Simulation summary

Co5Pt4Ni (Pmmm) / EAM (force field) / lowest zone-centre optic mode frequency (negative when imaginary): 36.61 1/cm
barium scandium zirconium oxide Ba3Sc2ZrO9 (P-3m1, No. 164) / r2SCAN / formation enthalpy: -3.27 eV/atom
strontium rhodium nickel phosphide Sr2Rh4NiP3 (P-4m2, No. 115), (100) plane strained biaxially by -1% / SevenNet-0 (machine-learned potential) / energy relative to the unstrained structure: 1.466 meV per atom / half-trace of the in-plane stress tensor (compression negative): -1.429 GPa
Ni2Cu4Al intermetallic (R3m, No. 160) / OFR2 (remark: doubtful) / spin polarisation near the Fermi level: -26.73 %
La3Pd4Zn4 intermetallic (Immm, No. 71) / HSE06 / formation enthalpy: -0.80 eV/atom
magnesium zinc oxide MgZnO2 (C2/m, No. 12), (001) plane strained biaxially by -3% / PBEsol / electron band mass: 0.28 m_e
Na2BaSrB2O6 (Cm, No. 8), (100) plane strained biaxially by +1% / PBEsol / theoretical direct gap E_g,dir: 3.686 eV
Hg4Mg2SeTe5 (Cm, No. 8) / PBEsol / volume per atom: 33.0 Å3/atom
L12 TiCo3 (Pm-3m, No. 221), (110) plane strained biaxially by -3% / LDA+SOC / DOS near E_F (about ±0.2 eV): 1.378 states/eV per atom / max. atomic spin moment m_s: 0.054 μ_B / magnitude of the largest atomic orbital magnetic moment: 0.003 μ_B
lutetium manganese selenide LuMn6Se8 (Fm-3m, No. 225) / HSE06 (remark: not the ground state) / DOS near E_F (about ±0.4 eV): 0.145 states/eV per atom / spin polarisation near the Fermi level: 99.58 % / max. atomic spin moment m_s: 4.567 μ_B
MnAu5 intermetallic (Pmmn, No. 59), spin polarization neglected / r2SCAN / DOS near E_F (about ±0.4 eV): 1.192 states/eV per atom / energy relative to the FM-initialized state: 3391 meV per Mn atom
CsYCl2Br2 (R3m, No. 160), in the RbYCl2Br2 lattice / HSE06@PBE / theoretical direct gap E_g,dir: 5.713 eV
Bi2AlS4I (C2/m), +2% biaxial strain in the (001) plane / SCAN / theoretical band-gap energy: 1.68 eV
cubic quadruple perovskite LaMn7O12, P = 8 GPa / r2SCAN / DOS near E_F (about ±0.4 eV): 0.157 states/eV per atom / spin polarisation near the Fermi level: 98.95 % / max. atomic spin moment m_s: 3.893 μ_B [expt.: LaMn7O12 (C2/m): ordered moment 3.86 μB (for Mn, the largest, on the A-site manganese, at 1.5 K, by neutron diffraction, on a powder)]
Ni6Cu5Al intermetallic (Immm, No. 71) / r2SCAN / longest Ni bond length in the first coordination shell: 2.534 Å
manganese carbide Mn2C (Pnnm, No. 58), spin spiral with a rotation angle of 90° / r2SCAN (remark: doubtful) / volume per atom: 10.7 Å3/atom
inverse spinel Fe3O4 / MS-PBEl / DOS near E_F (about ±0.4 eV): 0.503 states/eV per atom / spin polarisation near the Fermi level: -76.43 % / max. atomic spin moment m_s: 3.769 μ_B [expt.: ordered moment 3.6 μB (single crystal, for Fe, 298 K, B (octahedral) site, possibly 1.2% Ti, room temperature uncertain)]
BaSrNi2Rh4In8 (P2/m, No. 10) / PBEsol / formation enthalpy: -0.33 eV/atom
cadmium mercury oxide Cd2HgO3 (Imm2, No. 44) / r2SCAN / formation enthalpy: -0.86 eV/atom
FeNiAl2 intermetallic (P4/mmm, No. 123) / SevenNet-0 (machine-learned potential) / lowest zone-centre optic mode frequency (negative when imaginary): 170.2 1/cm
YSc2In2N5 (C2/m) / MACE-MPA-0 (machine-learned potential) / formation enthalpy: -1.00 eV/atom
L10-ordered MnGa / PBEsol (remark: not the ground state) / DOS near E_F (about ±0.4 eV): 1.374 states/eV per atom / max. atomic spin moment m_s: 2.236 μ_B
sodium manganese oxide NaMnO2 (P-1, No. 2), in the AgMnO2 lattice / PBEsol+SOC / max. atomic spin moment m_s: 3.368 μ_B / magnitude of the largest atomic orbital magnetic moment: 0.012 μ_B [expt.: unstrained NaMnO2 (P-1): ordered moment 2.92 μB (for Mn, neutron powder diffraction)]
In3NiAl3Ge2 (P-62m) / HSE06 / theoretical band-gap energy: 0.00 eV